First-principles data

compound  symmetry  case  experiment  method  result
monoclinic Cu2Cr3O7  P21/m, monoclinic  -  -  PBE+U  volume 11.0 Å³ per atom
B2NP  P-3m1  at 2 GPa  -  rVV10  volume 10.5 Å³ per atom
orthorhombic YScInN3  Imm2, orthorhombic  -  -  DFT-PBEsol  mean electron effective mass 0.38 electron masses
zinc-blende ZnS  -  -  band gap = 3.54 eV (zincblende, 300 K, direct)  GW (G₀W₀@LDA)  calculated smallest direct gap 3.192 eV
vacancy-ordered double perovskite Cs2SnCl6  Fm-3m  +2.4% biaxial strain in the (001) plane  -  DFT (r2SCAN)  mean electron effective mass 0.64 electron masses
tetragonal Fe2PtPd  I4/mmm, tetragonal  -  -  DFT (LDA)  net magnetic moment 1.61 μB per atom
cubic SnGe  F-43m, cubic  -  -  DFT-PBE  formation energy 0.02 eV per atom
wurtzite GaN  P63mc  -  electronic permittivity = 5.35 (wurtzite, high-frequency)  DFT-PBEsol  lowest optical phonon at the zone centre (negative if imaginary) 137.9 cm⁻¹; mean electronic relative permittivity 5.835
monoclinic ScGaAl2N4  Pm, monoclinic  -  -  BLYP  volume 12.3 Å³ per atom
CsPbBrI2 perovskite  P4/mmm, tetragonal  -  -  WC  calculated band gap 1.32 eV
gray tin (elemental tin)  -  -  volume = 34.19 Å³/atom (diffraction)  DFT (LDA)  volume 33.9 Å³ per atom
VSnS3Se  P21/m  +1.5% uniaxial strain along [001]  -  PBE+D3(BJ)  lattice constant a 6.362 Å; lattice constant b 3.462 Å; lattice constant c 11.23 Å; density 4.632 g/cm³; mean distance to the nearest neighbour 2.436 Å; shortest distance from Sn to its first shell of neighbours 2.541 Å